DFT results

- Co3Pt2Ni2 [I4/mmm]: GGA-PBE near-Fermi-level density of states (DOS, window half-width ≈ 0.4 eV) 1.294 states/eV per atom, spin polarization P close to the Fermi level -59.84 %, maximum atom-resolved spin moment 1.794 μ_B
- orthorhombic cobalt nickel silicide CoNiSi [Pmn21, #31]: GGA-PBE near-Fermi-level density of states (DOS, window half-width ≈ 0.4 eV) 0.755 states/eV per atom
- AuCuSn2 [P3m1]: PBE+D3 near-Fermi-level density of states (DOS, window half-width ≈ 0.4 eV) 0.340 states/eV per atom
- trigonal triniobium octachloride (Nb3Cl8) [P-3m1, #164], neutral chlorine-site vacancy (site 4 of 4), 44-atom cell: LDA (remark: doubtful) near-Fermi-level density of states (DOS, window half-width ≈ 0.4 eV) 0.302 states/eV per atom
- Si3C [P-4m2], neutral Si vacancy (next to 4 Si), 32-atom cell: GFN1-xTB (tight binding) near-Fermi-level density of states (DOS, window half-width ≈ 0.4 eV) 0.079 states/eV per atom
- Co3GeSnS2 [R-3m]: GGA-PBEsol near-Fermi-level density of states (DOS, window half-width ≈ 0.4 eV) 0.572 states/eV per atom, spin polarization P close to the Fermi level 7.07 %, maximum atom-resolved spin moment 0.168 μ_B
- CdO [Fm-3m], P substituting for O, 1 in 16: vdW-DF-C09 near-Fermi-level density of states (DOS, window half-width ≈ 0.4 eV) 0.170 states/eV per atom
- orthorhombic tantalum titanium carbide Ta2TiC3 [Immm, #71]: GGA-PBE near-Fermi-level density of states (DOS, window half-width ≈ 0.4 eV) 0.300 states/eV per atom
- TiWCP [R3m]: r2SCAN+SOC near-Fermi-level density of states (DOS, window half-width ≈ 0.4 eV) 0.467 states/eV per atom
- infinite-layer CaCuO2: GGA-PBEsol near-Fermi-level density of states (DOS, window half-width ≈ 0.4 eV) 0.194 states/eV per atom
- trigonal Pt2Se3Te [P-3m1, #164], neutral native selenium interstitial, 36-atom cell: r2SCAN+rVV10 near-Fermi-level density of states (DOS, window half-width ≈ 0.4 eV) 0.279 states/eV per atom
- orthorhombic MnCoPdNi intermetallic [Pmmm, #47], zinc on the nickel site, 25% Zn: PW91 near-Fermi-level density of states (DOS, window half-width ≈ 0.4 eV) 1.038 states/eV per atom, spin polarization P close to the Fermi level -42.75 %, total spin moment per cell 23.8 μ_B, maximum atom-resolved spin moment 3.606 μ_B
- monoclinic SnGeSe4 [C2/m, #12]: LDA (remark: doubtful) near-Fermi-level density of states (DOS, window half-width ≈ 0.4 eV) 0.255 states/eV per atom
- W2Ti2C3Si [P-3m1]: GGA-PBEsol near-Fermi-level density of states (DOS, window half-width ≈ 0.4 eV) 0.400 states/eV per atom
- monoclinic Sn4S5Te3 [Cm, #8], aluminum on the tin site (site 4 of 4), 25% Al: revPBE+D3(BJ)+SOC near-Fermi-level density of states (DOS, window half-width ≈ 0.4 eV) 0.289 states/eV per atom
- CoAuCuIn [F-43m]: r²SCAN near-Fermi-level density of states (DOS, window half-width ≈ 0.4 eV) 0.442 states/eV per atom
- rhombohedral titanium niobium carbide TiNbC2 [R-3m, #166], molybdenum on the titanium site, 1 in 7: GGA-PBEsol near-Fermi-level density of states (DOS, window half-width ≈ 0.4 eV) 0.332 states/eV per atom
- trigonal Sn3SiGe4 [P3m1, #156], neutral tin-site vacancy (site 1 of 3), 32-atom cell: r2SCAN+rVV10 near-Fermi-level density of states (DOS, window half-width ≈ 0.4 eV) 0.225 states/eV per atom
- tetragonal MoGeSi [I4mm, #107]: LDA near-Fermi-level density of states (DOS, window half-width ≈ 0.4 eV) 0.204 states/eV per atom
- 2H-barium cobaltite [P63/mmc, #194]: GGA-PBE near-Fermi-level density of states (DOS, window half-width ≈ 0.4 eV) 0.443 states/eV per atom, spin polarization P close to the Fermi level -75.27 %, maximum atom-resolved spin moment 0.777 μ_B; vs measured: ordered moment = 0.53 μB (hexagonal, chains of face-sharing CoO6 octahedra, for Co, neutron powder diffraction)
- trigonal titanium tantalum tungsten nitride TiTaWN3 [P3m1, #156], oxygen on the nitrogen site (next to 3 Ta and 3 W), 1 in 12: SCAN near-Fermi-level density of states (DOS, window half-width ≈ 0.4 eV) 0.236 states/eV per atom
- tetragonal PbCdHgSn2S5 [I4mm, #107]: GGA-PBE near-Fermi-level density of states (DOS, window half-width ≈ 0.4 eV) 0.179 states/eV per atom
- hexagonal Nb3CN2 [P-6m2, #187], neutral nitrogen-site vacancy, 24-atom cell: rev-vdW-DF2 near-Fermi-level density of states (DOS, window half-width ≈ 0.4 eV) 0.355 states/eV per atom
- trigonal Ge2SiC [P3m1, #156], neutral germanium antisite on the silicon site (next to 4 C), 32-atom cell: r²SCAN near-Fermi-level density of states (DOS, window half-width ≈ 0.4 eV) 0.116 states/eV per atom